Simulation summary

| formula | symmetry | method | result | expt. |
|---|---|---|---|---|
| Cs₂NbSCl₅ | I4mm, tetragonal | GGA-PBE | volume 34 Å³ per atom | - |
| MgCuAs | P6₃mc, hexagonal | r²SCAN | energy of formation -0.4 eV per atom | - |
| wurtzite beryllium oxide | - | r²SCAN | bulk modulus 225 GPa | bulk modulus = 210 GPa (bromellite) |
| Se₆I₂ | C2, monoclinic | r2SCAN+rVV10 | net moment 0.0 μB per atom | - |
| Au3Ti4N3 | R-3m | r²SCAN | calculated band gap 0.0 eV | - |
| K2MgSbI | P4/nmm | optB86b-vdW | density 3.24 g/cm³; energy above competing phases 21 meV/atom | - |
| NaFe₂O₃ | P-3m1, trigonal | r2SCAN+rVV10 | volume 10 Å³ per atom | volume = 10.42 Å³/atom (diffraction) |
| Na3Mn2SbO6 | C2/m | r2SCAN+U | energy of formation -2.0 eV per atom | - |